{"formula": "apatite pentacalcium fluoride triphosphate", "xc": "r²SCAN", "c33 [GPa]": 193, "c44 [GPa]": 35.6, "c66 [GPa]": 51.5, "experiment": "C33 = 178 GPa (apatite), C44 = 44.3 GPa (apatite), C66 = 49.5 GPa (fluorapatite, single crystal, 298 K, natural crystal, ultrasonic pulse superposition)"}
{"formula": "B2 NiAl", "sg": "Pm-3m", "xc": "optB88-vdW", "c33 [GPa]": 206, "c44 [GPa]": 110, "c66 [GPa]": 110, "experiment": "C44 = 112.1 GPa (B2)"}
{"formula": "hexavanadium tridecaoxide", "sg": "C2/m, No. 12", "xc": "revPBE+D3", "c33 [GPa]": 236, "c44 [GPa]": 59.1, "c66 [GPa]": 50.2}
{"formula": "ScAlO3 perovskite", "sg": "Pnma", "xc": "revTPSS", "c33 [GPa]": 385, "c44 [GPa]": 122, "c66 [GPa]": 161}
{"formula": "helvine (Mn₄Be₃Si₃O₁₂S)", "xc": "revPBE", "c33 [GPa]": 153, "c44 [GPa]": 51.7, "c66 [GPa]": 51.7}
{"formula": "potassium lead chloride", "sg": "P2₁/c, No. 14", "xc": "revTPSS", "remark": "it relaxed far from the starting structure", "c33 [GPa]": 34.6, "c44 [GPa]": 11.7, "c66 [GPa]": 13.8}
{"formula": "bixbyite indium sesquioxide", "sg": "Ia3̄, No. 206", "xc": "HSE06", "c33 [GPa]": 260, "c44 [GPa]": 67.0, "c66 [GPa]": 67.0}
{"formula": "potassium iodide", "sg": "Fm3̄m, No. 225", "xc": "vdW-DF3-opt2", "c33 [GPa]": 35.4, "c44 [GPa]": 3.6, "c66 [GPa]": 3.6, "experiment": "C44 = 3.64 GPa (cubic, single crystal, 300 K)"}
{"formula": "rock-salt tin monotelluride", "xc": "SCAN", "c33 [GPa]": 126, "c44 [GPa]": 18.1, "c66 [GPa]": 18.1, "experiment": "C44 = 11.72 GPa (298 K)"}
{"formula": "rock-salt europium monotelluride", "sg": "Fm3̄m, No. 225", "xc": "r2SCAN+D3", "c33 [GPa]": 102, "c44 [GPa]": 17.2, "c66 [GPa]": 17.2, "experiment": "C44 = 16.3 GPa (77.6 K)"}
{"formula": "cerium orthophosphate", "sg": "P2₁/c, No. 14", "xc": "PBE0", "c33 [GPa]": 171, "c44 [GPa]": 51.2, "c66 [GPa]": 47.8}
{"formula": "rutile ZnF2", "sg": "P42/mnm", "xc": "PBE", "c33 [GPa]": 180, "c44 [GPa]": 31.7, "c66 [GPa]": 72.3, "experiment": "C33 = 192.2 GPa, C44 = 39.5 GPa, C66 = 80.7 GPa"}
{"formula": "skutterudite iridium triarsenide", "xc": "r2SCAN+D3", "c33 [GPa]": 294, "c44 [GPa]": 93.5, "c66 [GPa]": 93.5}
{"formula": "B1 sodium fluoride", "xc": "RPBE", "c33 [GPa]": 71.6, "c44 [GPa]": 25.6, "c66 [GPa]": 25.6, "experiment": "C44 = 28.1 GPa (cubic, single crystal, 298 K)"}
{"formula": "Re₂P", "sg": "Pnma, No. 62", "xc": "PBE0", "c33 [GPa]": 545, "c44 [GPa]": 250, "c66 [GPa]": 210}
{"formula": "Ca3Cr2Si3O12", "sg": "Ia-3d", "xc": "BEEF-vdW", "c33 [GPa]": 270, "c44 [GPa]": 77.2, "c66 [GPa]": 77.2, "experiment": "C44 = 84 GPa (uvarovite, garnet, single crystal, 298 K)"}
{"formula": "cubic gallium(III) antimonide", "xc": "r2SCAN+D4", "c33 [GPa]": 88.7, "c44 [GPa]": 44.6, "c66 [GPa]": 44.6, "experiment": "C44 = 44.4 GPa"}
{"formula": "B2 thallous chloride", "xc": "r2SCANh", "c33 [GPa]": 47.5, "c44 [GPa]": 9.5, "c66 [GPa]": 9.5, "experiment": "C44 = 7.6 GPa (single crystal)"}
{"formula": "Sr", "sg": "Fm-3m", "xc": "OFR2", "c33 [GPa]": 15.9, "c44 [GPa]": 9.7, "c66 [GPa]": 9.7, "experiment": "C44 = 9.9 GPa (from measured phonon spectra)"}
{"formula": "copper", "sg": "Fm3̄m, No. 225", "xc": "optB88-vdW", "c33 [GPa]": 174, "c44 [GPa]": 71.6, "c66 [GPa]": 71.6, "experiment": "C44 = 75.4 GPa (at room temperature, by averaging published measurements, on single crystals), C66 = 75.2 GPa (single crystal)"}
{"formula": "Bi4Ge3O12", "sg": "I-43d", "xc": "rVV10", "c33 [GPa]": 118, "c44 [GPa]": 38.6, "c66 [GPa]": 38.6, "experiment": "C44 = 43.6 GPa (single crystal, 298 K)"}
{"formula": "rutile-type iron difluoride", "xc": "optB86b-vdW", "c33 [GPa]": 169, "c44 [GPa]": 33.4, "c66 [GPa]": 75.1, "experiment": "C33 = 173.2 GPa (298 K)"}
{"formula": "PbBi2S4", "sg": "Pnma", "xc": "vdW-DF3-opt2", "c33 [GPa]": 87.3, "c44 [GPa]": 37.4, "c66 [GPa]": 25.7}
{"formula": "rhombohedral vanadium trioxide", "xc": "optB88-vdW", "c33 [GPa]": 349, "c44 [GPa]": 133, "c66 [GPa]": 85.7, "experiment": "C33 = 332 GPa (trigonal, single crystal, 293 K, ultrasonic), C44 = 80 GPa (trigonal, single crystal, 293 K, ultrasonic)"}
{"formula": "orthorhombic beryllium silicon nitride", "sg": "Pna2₁, No. 33", "xc": "r2SCANh", "c33 [GPa]": 552, "c44 [GPa]": 171, "c66 [GPa]": 199}
{"formula": "monoclinic caesium dihydrogen phosphate", "sg": "P2₁/m, No. 11", "xc": "revTPSS", "c33 [GPa]": 26.2, "c44 [GPa]": 9.9, "c66 [GPa]": 4.8}
{"formula": "zinc-blende gallium monophosphide", "xc": "OFR2", "c33 [GPa]": 141, "c44 [GPa]": 69.2, "c66 [GPa]": 69.2, "experiment": "C44 = 70.3 GPa (cubic)"}
{"formula": "rhombohedral Sb2Te3", "sg": "R-3m", "xc": "r²SCAN", "c33 [GPa]": 18.7, "c44 [GPa]": 10.3, "c66 [GPa]": 25.7}
{"formula": "rock-salt baria", "xc": "revPBE", "c33 [GPa]": 102, "c44 [GPa]": 36.0, "c66 [GPa]": 36.0, "experiment": "C44 = 34 GPa (single crystal, single-crystal ultrasonics)"}
{"formula": "V2GeC", "sg": "P63/mmc", "xc": "r2SCAN+rVV10", "c33 [GPa]": 313, "c44 [GPa]": 170, "c66 [GPa]": 85.9}
{"formula": "Ti₂GeC MAX phase", "xc": "vdW-DF-cx", "c33 [GPa]": 308, "c44 [GPa]": 129, "c66 [GPa]": 110}
{"formula": "nickel orthovanadate", "sg": "Cmce, No. 64", "xc": "LAK", "c33 [GPa]": 234, "c44 [GPa]": 61.9, "c66 [GPa]": 67.7}